Computed values

hexagonal Ba$_2$BiAlO$_6$ [P6$_3$mc]
functional: r²SCAN
calculated band gap: 0.96 eV

monoclinic Ag$_2$S$_5$ [C2]
functional: HSE06
calculated band gap: 1.51 eV

orthorhombic BaCu$_2$O$_4$ [Cmmm]
functional: r²SCAN
calculated band gap: 1.02 eV

rhombohedral NaTaN$_2$ [R3]
functional: r²SCAN
calculated band gap: 2.67 eV

monoclinic BaLu$_2$Hf$_4$S$_{12}$ [C2/m]
functional: r²SCANh
calculated band gap: 2.61 eV

monoclinic Pb$_4$Zr$_3$TiO$_{12}$ [Pm]
functional: HSE06
calculated band gap: 3.93 eV

B20 RuGe [P213]
functional: r²SCANh
calculated band gap: 0.60 eV
experimental value: band gap 0.15 eV (B20 cubic, ceramic, electrical resistivity)

tetragonal P$_2$O$_5$ [P4$_1$2$_1$2]
functional: GW (G0W0@r²SCAN)
calculated band gap: 7.99 eV
experimental value: P2O5 (amorphous): optical gap 8.6 eV (UV absorption edge)